First-principles data

crystal, space group, system, theory, computed smallest direct gap [eV], observed
cubic GeTe, Fm-3m, -, PBEsol, 0.188, -
magnesium metasilicate, Cm, -, PBEsol, 1.590, "MgSiO3 (enstatite, Pbca): band gap 8.8 eV (300 K, normal-incidence specular reflectance)"
ordered Sn0.25Si0.75O2, Immm, -3% biaxial strain parallel to (010), HSE06, 6.293, -
ordered Sc0.5In0.5N, Pm, -, r²SCANh, 2.736, -
BaLi2S2, P-3m1, -, LDA, 2.917, -
ordered PbZr0.5Ti0.5O3, Pmm2, -, HSE06, 3.681, -
Pb4Sn3Te7, C2/m, +2% uniaxial strain along [100], MS2, 0.332, -
Al5As7In2, I-4m2, -, PBEsol, 1.046, -
Hf2TiO6, Immm, -, HSE06, 3.173, -
H4Na2Pt, I4/mmm, +3% biaxial strain parallel to (100), PBE0@PBE, 3.927, -
CdSTe5Zn5, P3m1, -, PBEsol, 0.201, -
gamma-cuprous bromide, -, -, GW (G0W0@PBE), 0.962, optical gap 2.96 eV (Z1)